Calculated properties

Compound; Space group; Case; Method; Remark; Result; experiment
germanium monoselenide (GeSe); No. 166; 2D slab, 4-layer-thick film; MVS; -; electron affinity χ 3.82 eV; GeSe (Pnma): electron affinity 4.27 eV (ionisation energy less the band gap)
AsBiSr; No. 63; neutral arsenic-on-bismuth antisite, relative to the pure elements, supercell of 30 atoms; DFT (PBEsol); doubtful; E_form 0.02 eV; -
Th3P4-type zirconium(IV) nitride; -; nickel on the zirconium site, on 1 of 12 sublattice sites; hybrid DFT (HSE06); doubtful; "total magnetic moment per cell 1.25 μ_B; maximum local spin moment 1.401 μ_B"; -
GaGeMn; No. 129; platinum on the germanium site, on 1 of 8 sublattice sites; PET-OMat-S (machine-learned potential); -; substitution energy E_sub -0.54 eV; -
ordered InP₀.₂₅As₀.₇₅(110) surface; No. 31; slab thickness = 8.3 Å; HISS; -; electron affinity χ 3.96 eV; -
B₄La₂MnTi₃; No. 21; -; PBEsol+DMFT; -; "largest long-lived d-shell local moment in the paramagnetic state 0.611 μ_B; largest instantaneous d-shell magnetic moment 2.048 μ_B; quasiparticle mass renormalisation 1.226"; -
B₄Co₃Fe; No. 36; -; DFT (r2SCAN); doubtful: it includes the strain energy of another functional's geometry; enthalpy of formation -0.25 eV/atom; -
AsBiIr₂S₂; No. 4; -; PET-OMAD-S (machine-learned potential); -; average volume per atom 17.7 A^3/atom; -